Calculated properties

* La2Pd2O5 in P42/m: PET-OMAD-S (machine-learned potential) volume 14.1 Å³ per atom; vs experiment: volume = 14.05 Å³/atom (diffraction)
* TiPt5Au3 in Imm2: PBEsol volume 15.6 Å³ per atom
* Sr3MnSnO7 in I4mm: r²SCAN (remark: not the ground state) volume 13.2 Å³ per atom
* HfPt3Se8 in C2/m: r2SCAN+D3(BJ) volume 23.0 Å³ per atom
* Cu2Sn2As2PSb in P1: r²SCAN volume 24.3 Å³ per atom
* VWGe4 in P4/mmm: PET-OMat-S (machine-learned potential) volume 15.2 Å³ per atom
* MgCo2O3 in Immm: PET-OMat-S (machine-learned potential) (remark: not the ground state) volume 9.8 Å³ per atom
* PbZrO3 (PZO) in R-3c: HSE06 volume 14.1 Å³ per atom; vs experiment: PbZrO3 (Pbam): volume = 14.27 Å³/atom (100 K, diffraction)
* Ni2Al3 in I4/mmm: PBEsol volume 12.5 Å³ per atom
* IrNi6Cu3Ag2 in Immm: PET-OMat-S (machine-learned potential) volume 12.5 Å³ per atom
* HgZnS2 in Cm: PBEsol volume 22.0 Å³ per atom
* MgB2C2 in Pnnm: HSE06 volume 9.2 Å³ per atom